Simulation summary

| formula | space group | case | observed | theory | remark | result |
|---|---|---|---|---|---|---|
| Bi3Se4 | R-3m | - | - | HSE06+D3(BJ) | - | mean density of states in a window of roughly ±0.4 eV centred on EF 0.308 states/eV per atom |
| YScAlInN4 | P2/m | neutral scandium-on-aluminum antisite defect, 32-atom cell, from the pure elements | - | rSCAN | doubtful: it includes the strain energy of another functional's geometry | energy of formation -1.84 eV |
| (001)-oriented PtCu2 surface | I41/amd | 5.6 Å film | - | r2SCAN+SOC | - | surface energy 1.93 J/m² |
| IrNiSi | F-43m | substitutional zinc impurity at the silicon site, 1 in 8 | - | r2SCAN+SOC | doubtful | substitutional energy 2.80 eV |
| LaFeCoB2 | I-4m2 | - | - | r2SCAN+rVV10 | - | formation energy per atom -0.34 eV atom⁻¹ |
| AlB2N3 | - | substitutional oxygen impurity at the nitrogen site in a sheet, 8.33% O | - | HSE | - | electron affinity χ 1.94 eV |
| SiGe5O12 | Cm | - | - | rigid-ion Morse (force field) | - | isotropic shear modulus μ (Hill approximation) 23.40 GPa; modulus of elasticity (Hill average) 58.83 GPa; maximum phonon frequency at Γ (simulation cell) 1056 cm⁻¹; Voigt-Reuss-Hill Poisson ratio ν_VRH 0.257; vL (polycrystal) 4.369 km/s; polycrystalline shear wave velocity 2.498 km/s |
| Mg2LaSi2 | P4/mmm | neutral silicon self-interstitial, 40-atom cell | - | r2SCAN+SOC | - | mean density of states in a window of roughly ±0.4 eV centred on EF 0.316 states/eV per atom |
| MgTaIrZn | F-43m | - | - | MACE-MPA-0 (machine-learned potential) | - | vL (polycrystal) 4.288 km/s; polycrystalline shear wave velocity 2.062 km/s; Debye characteristic temperature from elastic data 274.5 K |
| ZrNi6Si4 | P-6m2 | Ge substituting for Si (6-fold site), 25% Ge | - | WC | doubtful: the average over energy may be far from the value at the Fermi level itself, and can even change the other way | mean density of states in a window of roughly ±0.4 eV centred on EF 0.511 states/eV per atom |
| (010)-oriented CsAu2P surface | Cmcm | 21.6 Å film | - | HSE | - | average nearest-neighbor distance ⟨dNN⟩ 2.690 Å; height difference between the highest and lowest nuclei in the film 18.83 Å; shortest interatomic contact 2.353 Å |
| SnSb2Te4 | R-3m | - | a = 4.298 Å (300 K, hexagonal setting, synchrotron powder XRD) | r2SCAN+rVV10 | - | a-axis length 4.332 Å; unit-cell parameter c 42.13 Å |
| PtPdTe2Se2 | Pc | substitutional bromine impurity at the tellurium site (next to 1 Pd, 2 Pt and 1 Se), 1 in 8 | - | PET-OMAD-S (machine-learned potential) | - | substitutional energy 0.19 eV |
| SrMnSi | - | film with its surfaces parallel to the (100) planes, about 10 Å thick (on the ordered crystal's own axes), with Ba for the outermost Sr | - | GGA-PBEsol | - | average nearest-neighbor distance ⟨dNN⟩ 2.569 Å; thickness excluding van der Waals radii 8.371 Å; distance from a substituted site to the nearest host atom in the film 3.151 Å |
| LaPdAuGe2 | P4/nmm | (100) surface, 8.8 Å film | - | HSE | - | theoretical band gap Eg 0.00 eV |
| (100)-oriented InGa2P3 surface | C2 | 5.9 Å film | - | HSE | - | ionization potential (IP) 5.66 eV |
| (10-11)-oriented BaFe2H6 surface | P6/mmm | 6.2 Å film | - | r²SCAN | - | magnetization M 0.56 μB/atom |
| (11-20)-oriented Pb4CdSTe4 surface | R-3m | 4.4 Å film | - | GGA-PBEsol | - | theoretical minimum direct band gap 1.340 eV |
| (100)-oriented Hf5N4 surface | I4/m | 7.1 Å film | - | r2SCAN+D3(BJ) | - | mean density of states in a window of roughly ±0.2 eV centred on EF 0.492 states/eV per atom |
| MgMnGe | - | (100) film, about 8 Å thick, with In for the outermost Mg | - | r²SCAN | - | mean density of states in a window of roughly ±0.2 eV centred on EF 0.498 states/eV per atom; spin polarization near EF -11.31 %; max. atomic spin moment ms 3.455 μ_B |
| KSrNb2O6 | Cmmm | N substituting for O (site 1 of 2), 1 in 18 | - | AM05 | - | mean density of states in a window of roughly ±0.4 eV centred on EF 0.155 states/eV per atom |
| HfCuAl5 | P4/mmm | neutral hafnium monovacancy, 28-atom cell, from the pure elements | - | HSE | doubtful: it includes the strain energy of another functional's geometry | energy of formation 1.00 eV |
| PtNiCuAl3 | P3m1 | substitutional silver impurity at the copper site, 1 in 6 | - | r2SCAN+SOC | - | mean density of states in a window of roughly ±0.4 eV centred on EF 0.259 states/eV per atom |
| Nb3WSi2C6 | P3m1 | neutral carbon monovacancy (site 5 of 6), 36-atom cell, from the pure elements | - | HSE | doubtful: it includes the strain energy of another functional's geometry | energy of formation 1.45 eV |
| Hf3In4 | P4/mbm | substitutional yttrium impurity at the hafnium site (10-fold site), 1 in 12 | - | DFT-LDA | - | mean density of states in a window of roughly ±0.4 eV centred on EF 0.667 states/eV per atom |
| NbGe2 | P3212 | substitutional manganese impurity at the niobium site, 1 in 9 | - | r²SCAN | doubtful | substitutional energy 1.65 eV |
| Zr4Zn3Al | P4/mmm | (110) surface, 10.8 Å film | - | HSE | doubtful: it includes the strain energy of another functional's geometry | surface energy 1.75 J/m² |
| Zr2PbC | P63/mmc | (11-20) surface, 5.1 Å film | - | r²SCAN | - | average nearest-neighbor distance ⟨dNN⟩ 2.409 Å; height difference between the highest and lowest nuclei in the film 3.309 Å; shortest interatomic contact 2.162 Å |
| Sr8In2P | P-1 | neutral strontium monovacancy (6-fold site), 33-atom cell, from the pure elements | - | r²SCAN | doubtful | energy of formation 1.72 eV |
| (11-20)-oriented Hf2PdP2 surface | P63/mmc | 7.8 Å film | - | HSE | - | work function 4.26 eV |
| BaAu4In6 | P-6m2 | neutral interstitial hydrogen atom, 33-atom cell | - | r²SCAN | - | mean density of states in a window of roughly ±0.4 eV centred on EF 0.341 states/eV per atom |
| Co3AuSn2 | - | film with its surfaces parallel to the (10-10) planes, about 11 Å thick (on the ordered crystal's own axes), with In for the outermost Sn | - | HSE | - | theoretical band gap Eg 0.00 eV |